Computed values

Sr$_6$ScGa(BO$_3$)$_6$ (#148) was studied in Boltzmann equation in r2SCAN, where its r2SCAN BTE coherent share of κ$_{lat}$ at room temperature equals 15.53 %, its lattice thermal conductivity anisotropy ratio κ$_{max}$/κ$_{min}$ at room temperature (BTE, r2SCAN) equals 1.34, its smallest principal value of the lattice thermal conductivity tensor at room temperature calculated with the r²SCAN functional equals 2.39 W m-1 K-1, its mean phonon Γ/ω at room temperature (r2SCAN BTE) equals 2.16 % and its average lattice thermal conductivity at room temperature from the Boltzmann transport equation with r2SCAN equals 2.67 W m-1 K-1. Within r²SCAN, α-Zn2V2O7 (C2/c) is found to have a bulk elastic modulus of 62 GPa. In the lab, Zn2V2O7 (C2/c) shows a bulk modulus of 58 GPa (powder, synchrotron XRD under pressure).